DFT results

BaPuO3 [Pnma] by DFT (r2SCAN) -> E$_{hull}$ 0.0 meV atom⁻¹, cohesive energy 6.10 eV per atom, calculated density 8.47 g/cm³, formation enthalpy with spin-orbit coupling -3.372 eV per atom [experimental value: formation enthalpy = -1661 kJ/mol (a second-law value, by Knudsen-cell mass spectrometry); BaPuO3 (perovskite type): density = 8.385 g/cm³ (X-ray cell volume)]